B1 sodium bromide, uniaxial strain ∥ [110]: -1% by DFT-PBEsol -> lowest optical-branch frequency at the BZ center (negative for an imaginary mode) 136.5 cm-1
Hf2GeN (space group P63/mmc), -2.4% biaxial strain in the (0001) plane by DFT-PBEsol -> lowest optical-branch frequency at the BZ center (negative for an imaginary mode) 60.89 cm-1
Y$_{3}$GaN (space group Pm-3m) by DFT-PBEsol -> lowest optical-branch frequency at the BZ center (negative for an imaginary mode) 108.1 cm-1, λ$_{e}$-ph 0.227, conduction-electron mean free path at 300 K 9.364 nm
ceria (CeO2) (space group Fm-3m), +4.5% shear strain between [001] and [110] by r2SCAN+D3(BJ) -> lowest optical-branch frequency at the BZ center (negative for an imaginary mode) 264.5 cm-1, ε$_{∞}$ (isotropic average) 6.873, long-wavelength refractive index n$_{∞}$ averaged over polarisation directions 2.622 [expt.: unstrained CeO2 (Fm-3m): electronic permittivity 5.31 (single crystal, transmissivity and reflectivity); unstrained CeO2 (cubic, Fm-3m): refractive index 2.2 (at 5000 nm)]
NbVW (space group Imma) by DFT-PBEsol -> lowest optical-branch frequency at the BZ center (negative for an imaginary mode) 135.5 cm-1, λ$_{e}$-ph 0.263, conduction-electron mean free path at 300 K 11.04 nm
Al3B3As4Sb2 (space group P3m1), +1.5% biaxial strain in the (0001) plane by DFT (r2SCAN) -> lowest optical-branch frequency at the BZ center (negative for an imaginary mode) 44.39 cm-1
bismuth selenobromide (space group P6$_{3}$mc), +2.25% (0001) biaxial strain by HSE06+D3 -> lowest optical-branch frequency at the BZ center (negative for an imaginary mode) 16.19 cm-1
Cd$_{2}$STe (space group R3m) by DFT (r2SCAN) -> lowest optical-branch frequency at the BZ center (negative for an imaginary mode) 23.28 cm-1